Zr₂Ti₃Ir in No. 166 by LDA → calculated band gap 0.00 eV
TiAs₂O₆F₂ in No. 164 by PBEsol (remark: doubtful) → mean electron effective mass 0.92 m_e
ordered Sn₀.₁Si₀.₃Ge₀.₆ in No. 8, +2.25% shear, axes [010] and [100] by GFN1-xTB (tight binding) → lowest optical phonon at the zone centre (negative if imaginary) 38.45 cm⁻¹
BeCu₂GeTe₄ in No. 121 by PET-OMAD-S (machine-learned potential) → bulk modulus 56 GPa
Rb₃NaLiI₅ in No. 44 by r2SCAN → volume 40.4 Å³/atom
AgMgZn₄ in No. 174 by MACE-MPA-0 (machine-learned potential) → shear modulus (Hill average) 23.02 GPa, Young's modulus (Hill average) 61.05 GPa, highest zone-centre vibration of the computed cell 210.0 cm⁻¹, Poisson's ratio (Hill average) 0.326, longitudinal speed of sound in a polycrystal 3.634 km/s, transverse speed of sound in a polycrystal 1.846 km/s
W₄Mo₂C₃Si₃ in No. 156 by TM → formation energy -0.17 eV/atom
A15 Mo3Sn in Pm-3n by r2SCAN+D3(BJ) → volume 16.3 Å³/atom
PbCdSn₂Sb₄ in No. 82 by LDA → lowest optical phonon at the zone centre (negative if imaginary) 20.33 cm⁻¹
LaNiO2 in P4/mmm by HSE03 → volume 13.2 Å³/atom
FrKAg₂Te₂ in No. 164 by r2SCAN (remark: without LO-TO splitting) → highest zone-center phonon frequency 130 cm-1
Mg5ZnO6 in P-3m1, at 20 GPa by DSH → calculated smallest direct gap 7.994 eV
chalcopyrite CuAlS₂ by HSE06 → calculated smallest direct gap 3.160 eV; vs lab value: band gap = 3.35 eV
ordered Zr₂In₀.₅Al₀.₅ in No. 187 by r2SCAN → density of states within about 0.2 eV of the Fermi level 0.945 states/eV per atom
CuAg7Ge in Imm2 by optB88-vdW (remark: doubtful: it includes the strain energy of another functional's geometry) → energy of mixing from Cu8Ge and Ag8Ge in the I4/mmm structure 32.56 meV/atom
BeCd₃O₄ in No. 121 by HSE06 → calculated band gap 1.57 eV
Ga2Ge2O7 in C2/m by r2SCAN → volume 11.2 Å³/atom
ThCr2Si2-type BaRh₂As₂ in No. 139 by PBEsol → lowest optical phonon at the zone centre (negative if imaginary) 84.09 cm⁻¹
InAl₃PAs₃ in No. 25, -2% [010] uniaxial strain by r2SCAN+D3(BJ)-ATM → calculated smallest direct gap 1.561 eV
LaCo2Al in R-3m by HSE12s (remark: without LO-TO splitting) → highest zone-center phonon frequency 306 cm-1
KTlS in No. 156 by MACE-MPA-0 (machine-learned potential) → formation energy -0.72 eV/atom
In₃Ga₄P₆As in No. 160, (0001) plane strained biaxially by +3%, remaining dimensions unchanged by r2SCAN+D3(BJ) → energy relative to the unstrained cell 22.26 meV/atom, mean in-plane stress, positive in tension 4.909 GPa
ordered Hf₀.₅Ti₁.₅Pd in No. 99 by OFR2 → density of states within about 0.2 eV of the Fermi level 0.663 states/eV per atom
InAl₃N₂As₂ in No. 156, (112̄0) plane strained biaxially by +1%, remaining dimensions unchanged by PBEsol (remark: doubtful) → electron-phonon coupling constant λ 0.163, electrons' mean free path at 300 K 20.66 nm